Computed values

Task: estimate the r2SCAN result for PdNiSi (P-62m).
Answer: lattice constant a 6.080 Å and lattice constant c 3.503 Å

Task: estimate the r2SCAN result for a 2D sheet of YCBr.
Answer: work function 4.5 eV

Task: estimate the r2SCAN result for B1 lead sulfide.
Answer: calculated widest gap near the Fermi level 0.683 eV and calculated gap between filled and empty levels 0.683 eV
Experimentally, it has a band gap of 0.41 eV (powder, diffuse reflectance).

Task: estimate the LDA result for MgMn6Ge6 (P6/mmm) (remark: doubtful: it includes the strain energy of another functional's geometry).
Answer: formation energy -0.1 eV/atom

Q: What does PBE+D3(BJ) give for a sheet of VSe2 (P-3m1) (1 layer) (remark: not the ground state)?
A: The mean distance to the nearest neighbour is 2.477 Å, the height between the outermost atoms is 3.180 Å and the lattice constant a is 3.290 Å.

Task: estimate the PBEsol result for NaLiTaNbO6 (R3).
Answer: mean electronic relative permittivity 5.285, long-wavelength refractive index (mean over directions) 2.299 and birefringence (extraordinary less ordinary index) -0.017

Task: estimate the PBE result for the ordered Sn0.25Si0.25Ge0.5(11-20) surface (P3m1) (H-terminated 8.2 Å slab).
Answer: calculated smallest direct gap 1.506 eV

Task: estimate the PBEsol result for ordered W0.5Mo0.5N (R3).
Answer: lattice constant a 4.899 Å, lattice constant c 17.07 Å, density 12.97 g/cm³, mean distance to the nearest neighbour 2.159 Å and mean distance from Mo to its 6 nearest neighbours 2.172 Å

Q: What does PET-OMAD-S (machine-learned potential) give for CuSbS2 (Pnma)?
A: The volume is 20 Å³/atom.
In the lab, it shows a volume of 20.69 Å³/atom (diffraction).

Task: estimate the PBE result for cobalt aluminide (R-3m).
Answer: density of states within about 0.2 eV of the Fermi level 0.888 states/eV per atom, mean Fermi velocity 3.336 10⁵ m/s and spin polarisation near the Fermi level -45.75 %

Task: estimate the PBEsol result for ordered Cd0.8Zn0.2Te (Imm2).
Answer: hole mass (harmonic mean over directions) 0.136 m_e

Q: What does WC give for Ba2ZrRuO6 (P4/mmm) (remark: doubtful: it includes the strain energy of another functional's geometry)?
A: The formation energy is -2.8 eV/atom.